First-principles data

GGA-PBEsol run on In2GaSb2As (Imm2, #44) (remark: without LO-TO splitting) finished: highest-frequency Γ mode without LO–TO splitting = 215 1/cm
PET-OMat-S (machine-learned potential) run on Fe4Ni (I4/mmm, #139) (remark: without LO-TO splitting) finished: highest-frequency Γ mode without LO–TO splitting = 280 1/cm
PET-OMat-S (machine-learned potential) run on Al2AsSb (P3m1, #156), -3% (0001) biaxial strain (remark: without LO-TO splitting) finished: highest-frequency Γ mode without LO–TO splitting = 364 1/cm
PET-MAD-S 1.6 (machine-learned potential) run on Ba4P2FCl (C2/m) (remark: without LO-TO splitting) finished: highest-frequency Γ mode without LO–TO splitting = 242 1/cm
MACE-MPA-0 (machine-learned potential) run on Pb3STe2 (I4/mmm) (remark: without LO-TO splitting) finished: highest-frequency Γ mode without LO–TO splitting = 187 1/cm
GGA-PBE run on RuSi2 (Fm-3m, #225), lattice fixed to that of CoSi2 (remark: without LO-TO splitting) finished: highest-frequency Γ mode without LO–TO splitting = 383 1/cm
GGA-PBE run on CSnO4 (P21, #4) (remark: without LO-TO splitting) finished: highest-frequency Γ mode without LO–TO splitting = 1136 1/cm
GGA-PBE run on epsilon-Ti2N (P42/mnm, #136), -1.5% uniaxial deformation along [100] (remark: without LO-TO splitting) finished: highest-frequency Γ mode without LO–TO splitting = 630 1/cm
PET-OMat-S (machine-learned potential) run on Li2MnN2 (P-3m1, #164), -1.5% uniaxial deformation along [1-100] (remark: without LO-TO splitting) finished: highest-frequency Γ mode without LO–TO splitting = 678 1/cm
PET-MAD-S 1.6 (machine-learned potential) run on Zr10AlGaPb6 (P-31m, #162) (remark: without LO-TO splitting) finished: highest-frequency Γ mode without LO–TO splitting = 328 1/cm
GGA-PBE run on GaAlN2 (P3m1, #156), +1.5% (11-20) biaxial strain (remark: without LO-TO splitting) finished: highest-frequency Γ mode without LO–TO splitting = 661 1/cm
MACE-MPA-0 (machine-learned potential) run on Fe3Pt2Ni7 (Pmmm, #47) (remark: without LO-TO splitting) finished: highest-frequency Γ mode without LO–TO splitting = 261 1/cm
Stillinger-Weber (force field) run on zincblende ZnS (F-43m, #216), sheared by +0.75% between the [001] and [110] axes (remark: without LO-TO splitting) finished: highest-frequency Γ mode without LO–TO splitting = 474 1/cm; vs lab value: unstrained ZnS (F-43m): highest zone-centre phonon = 277 cm⁻¹ (Raman scattering at room temperature)
PBE+D3(BJ) run on 3R-WS2, P = 1.5 GPa (remark: without LO-TO splitting) finished: highest-frequency Γ mode without LO–TO splitting = 436 1/cm; vs lab value: WS2 (P63/mmc): highest zone-centre phonon = 438 cm⁻¹ (at 300 K, by infrared reflectance, on a pressed pellet)
LDA run on TiSi (Cmmm), +3% biaxial strain in the (001) plane, other dimensions held (remark: without LO-TO splitting) finished: highest-frequency Γ mode without LO–TO splitting = 341 1/cm
PET-OMat-S (machine-learned potential) run on WO2Te (P4/mmm) (remark: without LO-TO splitting) finished: highest-frequency Γ mode without LO–TO splitting = 683 1/cm
GGA-PBEsol run on β-WSi2, -2% (11-20) biaxial strain (remark: without LO-TO splitting) finished: highest-frequency Γ mode without LO–TO splitting = 451 1/cm; vs lab value: WSi2 (I4/mmm): highest zone-centre phonon = 450 cm⁻¹ (film, Raman scattering)
r²SCAN run on Rb2CaH4 (I4/mmm, #139), -1% (110) biaxial strain (remark: without LO-TO splitting) finished: highest-frequency Γ mode without LO–TO splitting = 1186 1/cm
PBE+U run on CdF2 (P42/mnm, #136) (remark: without LO-TO splitting) finished: highest-frequency Γ mode without LO–TO splitting = 431 1/cm; vs lab value: CdF2 (Fm-3m): highest zone-centre phonon = 315 cm⁻¹ (300 K, Raman scattering)
SevenNet-l3i5 (machine-learned potential) run on CdMgV2O7 (C2, #5) (remark: without LO-TO splitting) finished: highest-frequency Γ mode without LO–TO splitting = 884 1/cm
MACE-MPA-0 (machine-learned potential) run on YNbO4 (Cmmm, #65) (remark: without LO-TO splitting) finished: highest-frequency Γ mode without LO–TO splitting = 742 1/cm; vs lab value: YNbO4 (M fergusonite (monoclinic), C2/c): highest zone-centre phonon = 832 cm⁻¹ (Raman-active modes only, Raman spectroscopy)
PET-OMat-S (machine-learned potential) run on BaTiO3 (Pm-3m), on the lattice of SrTiO3 (remark: without LO-TO splitting) finished: highest-frequency Γ mode without LO–TO splitting = 497 1/cm; vs lab value: unstrained BaTiO3 (P4mm): highest zone-centre phonon = 515 cm⁻¹ (single crystal, Raman)
GGA-PBE run on sellaite (MgF2), -1.6% (001) biaxial strain (remark: without LO-TO splitting) finished: highest-frequency Γ mode without LO–TO splitting = 513 1/cm; vs lab value: unstrained MgF2 (P42/mnm): highest zone-centre phonon = 515 cm⁻¹ (polarized Raman scattering at room temperature)
PET-OMAD-S (machine-learned potential) run on ZnGeN2 (R3m), +1.6% biaxial strain in the (0001) plane (remark: without LO-TO splitting) finished: highest-frequency Γ mode without LO–TO splitting = 750 1/cm; vs lab value: unstrained ZnGeN2 (Pna21): highest zone-centre phonon = 785.9 cm⁻¹ (single crystal, polarized micro-Raman)
GGA-PBE run on Ta2O5 (Pmmn, #59), P = 12 GPa (remark: without LO-TO splitting) finished: highest-frequency Γ mode without LO–TO splitting = 1059 1/cm
MACE-MPA-0 (machine-learned potential) run on PbZnSeTe (R3m, #160) (remark: without LO-TO splitting) finished: highest-frequency Γ mode without LO–TO splitting = 167 1/cm
MACE-MPA-0 (machine-learned potential) run on Zr2Ni2ZnGe (Amm2, #38) (remark: without LO-TO splitting) finished: highest-frequency Γ mode without LO–TO splitting = 267 1/cm
GGA-PBE run on SiGe (Pmma, #51), sheared by +5.4% between the [010] and [100] axes (remark: without LO-TO splitting) finished: highest-frequency Γ mode without LO–TO splitting = 466 1/cm; vs lab value: Si0.5Ge0.5 (diamond-type random alloy, Fd-3m): highest zone-centre phonon = 490 cm⁻¹ (film, 300 K, Raman scattering)
GGA-PBEsol run on MnPtAs (F-43m, #216) (remark: without LO-TO splitting) finished: highest-frequency Γ mode without LO–TO splitting = 206 1/cm
GFN1-xTB (tight binding) run on In5P2As3 (R3m, #160) (remark: without LO-TO splitting) finished: highest-frequency Γ mode without LO–TO splitting = 343 1/cm
PET-OMAD-S (machine-learned potential) run on ZrS2, 2D form (remark: without LO-TO splitting) finished: highest-frequency Γ mode without LO–TO splitting = 337 1/cm
GGA-PBEsol run on GaAlNP (P3m1, #156), -3% uniaxial deformation along [11-20] (remark: without LO-TO splitting) finished: highest-frequency Γ mode without LO–TO splitting = 662 1/cm